First-principles data

LiLuSeS (#1) by r2SCAN meta-GGA => hole conductivity effective mass (directional harmonic mean) 0.700 mₑ, polycrystalline shear modulus in the Voigt-Reuss-Hill approximation 31.79 GPa, Young's modulus (Voigt–Reuss–Hill average) 78.64 GPa, ΔE_mix vs. R-3m LiLuS2 and R-3m LiLuSe2 6.397 meV per atom, ν (Hill average) 0.237, longitudinal acoustic velocity (polycrystalline average) 3.970 km/s
ScCuHfSe4 (#74), Ag replacing Cu, 1 out of 4 by SCAN+rVV10 (remark: doubtful: it includes the strain energy of another functional's geometry) => substitution energy 0.23 eV
BaNiO3 (#186) by DFT (PBEsol) => volume per atom 13.0 Å³ per atom [experiment: volume = 13.20 Å³/atom (diffraction)]
(101)-oriented SrMnSb2 surface (#129), d_slab = 8.1 Å by r2SCAN meta-GGA (remark: not the ground state) => average DOS within approximately ±0.2 eV of the Fermi level 0.344 states/eV per atom, spin polarization near EF 56.95 %, largest single-site spin moment (m_max) 3.429 μB
1T-HfSe2 (P-3m1) by PET-MAD-S 1.6+D3(BJ) (machine-learned potential) => E_f -1.55 eV atom⁻¹
(11-20)-oriented Au2In2SnBi surface (#160), d_slab = 9.3 Å by r2SCAN+SOC => average DOS within approximately ±0.2 eV of the Fermi level 0.443 states/eV per atom
CuHg2GaSe4 (#121), neutral Cu vacancy, 32-atom supercell, referenced to the pure elements by DFT-LDA (remark: doubtful: it includes the strain energy of another functional's geometry) => defect formation enthalpy ΔHf 0.50 eV
Ga2SnI6 (#146) by r2SCAN+D3(BJ) => hole conductivity effective mass (directional harmonic mean) 1.200 mₑ
(100)-oriented LaCo2P2 surface (#129), d_slab = 6.0 Å by DFT (PBEsol) => work function 3.72 eV
Ti3Ta2C4 (#12) by DFT (PBEsol) => E_f -0.86 eV atom⁻¹
(110)-oriented PtCuAl surface (#216), d_slab = 8.2 Å by r2SCAN meta-GGA => average nearest-neighbor distance 2.461 angstrom, slab thickness d between the centres of the outermost atoms 6.176 angstrom, minimum interatomic distance 2.441 angstrom
AgAuPdSn (#216) by PET-OMat-S (machine-learned potential) => lowest optical-branch frequency at the BZ center (negative for an imaginary mode) 83.29 cm-1